{"formula": "Au2CuPS4", "sg": "I-4", "xc": "LDA", "volume per atom [A^3/atom]": 18.7}
{"formula": "AlB4N5", "sg": "Imm2", "case": "at 3 GPa", "xc": "OFR2", "volume per atom [A^3/atom]": 6.7}
{"formula": "TaRuBi", "sg": "F-43m", "xc": "PET-MAD-S 1.6+D3(BJ) (machine-learned potential)", "volume per atom [A^3/atom]": 20.0}
{"formula": "ordered Mg0.75Cd0.25Te", "sg": "P-43m", "case": "-1% uniaxial strain along [111]", "xc": "r²SCAN", "volume per atom [A^3/atom]": 33.9}
{"formula": "ordered Cd0.2Hg0.8S0.2Se0.8", "sg": "I-4m2", "xc": "r²SCAN", "volume per atom [A^3/atom]": 28.7}
{"formula": "Cd2Zn5O7", "sg": "R3m", "xc": "r²SCAN", "volume per atom [A^3/atom]": 12.9}
{"formula": "Bi4SOSe2Cl4", "sg": "Cm", "case": "+3% uniaxial strain along [001]", "xc": "r²SCAN+D3(BJ)", "volume per atom [A^3/atom]": 27.5}
{"formula": "zinc-blende CdS", "sg": "F-43m", "observed": "volume 24.81 Å³/atom (diffraction)", "xc": "PET-OMat-S (machine-learned potential)", "volume per atom [A^3/atom]": 26.1}
{"formula": "ordered LiCl0.5Br0.5", "sg": "P-4m2", "case": "at 1 GPa", "xc": "GGA-PBEsol", "volume per atom [A^3/atom]": 21.4}
{"formula": "Ta3WCo2", "sg": "Fmm2", "case": "-1.5% biaxial strain in the (001) plane", "xc": "MACE-MPA-0 (machine-learned potential)", "volume per atom [A^3/atom]": 15.0}
{"formula": "ordered Mg0.5Zn0.5Se0.5Te0.5", "sg": "R3m", "case": "+1.6% biaxial strain in the (0001) plane", "xc": "GGA-PBEsol", "volume per atom [A^3/atom]": 27.8}
{"formula": "Bi3AsSe3Te3", "sg": "R3m", "xc": "BEEF-vdW", "volume per atom [A^3/atom]": 32.4}
{"formula": "Ag2InBS4", "sg": "I-4", "xc": "rMS-RPBEl", "volume per atom [A^3/atom]": 20.6}
{"formula": "rock-salt scandium nitride", "observed": "volume 10.94 Å³/atom (diffraction)", "xc": "GGA-PBEsol", "volume per atom [A^3/atom]": 11.2}
{"formula": "lanthanum niobate", "sg": "P2/c", "observed": "LaNbO4 (C2/c): volume 13.95 Å³/atom (diffraction)", "xc": "MACE-MPA-0+D3(BJ) (machine-learned potential)", "volume per atom [A^3/atom]": 13.8}
{"formula": "Mg3Hf2ZrO9", "sg": "Cmmm", "xc": "HSE", "volume per atom [A^3/atom]": 13.6}
{"formula": "CaPt3Al2", "sg": "P6/mmm", "xc": "r²SCAN", "volume per atom [A^3/atom]": 17.6}
{"formula": "InSbO3", "sg": "R3m", "case": "at 3 GPa", "xc": "GGA-PBEsol", "volume per atom [A^3/atom]": 15.1}
{"formula": "Ta6Nb", "sg": "R-3", "xc": "r²SCAN+SOC", "volume per atom [A^3/atom]": 18.0}
{"formula": "Mg6IrRh2Cu3", "sg": "C2/m", "xc": "GGA-PBEsol", "volume per atom [A^3/atom]": 14.7}
{"formula": "Nb3Au2", "sg": "I4/mmm", "case": "-2.4% biaxial strain in the (001) plane", "observed": "unstrained Nb3Au2 (I4/mmm): volume 17.34 Å³/atom (diffraction)", "xc": "HSE", "volume per atom [A^3/atom]": 17.2}
{"formula": "α-ditungsten carbide", "sg": "P-3m1", "xc": "PET-MAD-S 1.6 (machine-learned potential)", "volume per atom [A^3/atom]": 12.5}
{"formula": "LaAu5", "sg": "P4/mmm", "xc": "GGA-PBEsol", "volume per atom [A^3/atom]": 19.8}
{"formula": "ordered RbKSe0.5S0.5", "sg": "Pmn2_1", "xc": "PET-OMat-S (machine-learned potential)", "volume per atom [A^3/atom]": 35.5}
{"formula": "ordered LaHf0.5Zr0.5Ge", "sg": "C2/m", "xc": "GGA-PBEsol", "volume per atom [A^3/atom]": 24.2}
{"formula": "PbHgSeTe", "sg": "P-6m2", "xc": "optB88-vdW", "volume per atom [A^3/atom]": 40.3}
{"formula": "CuAgGeS2Te", "sg": "Cm", "case": "-1.5% biaxial strain in the (010) plane", "xc": "N12", "volume per atom [A^3/atom]": 22.1}
{"formula": "baddeleyite-type NbNO", "observed": "volume 10.65 Å³/atom (diffraction)", "xc": "GGA-PBEsol", "volume per atom [A^3/atom]": 10.6}
{"formula": "Mg6Bi2N", "sg": "Fm-3m", "xc": "HSE", "volume per atom [A^3/atom]": 20.5}
{"formula": "HfNi5", "sg": "F-43m", "xc": "r²SCAN+rVV10", "volume per atom [A^3/atom]": 12.0}
{"formula": "TiSiSb", "sg": "P4/nmm", "xc": "GGA-PBEsol", "volume per atom [A^3/atom]": 17.5}
{"formula": "ordered Sn0.5Ge0.5", "sg": "Pmm2", "xc": "PET-OMat-S (machine-learned potential)", "volume per atom [A^3/atom]": 30.1}